First-principles data

Task: estimate the DFT (r2SCAN) result for SiO2 (I41/amd) (+0.5% uniaxial strain along [100]).
Answer: atomic volume 20 Å³ per atom
In the lab, unstrained SiO2 (P3221) shows a volume of 12.56 Å³/atom (298 K, diffraction).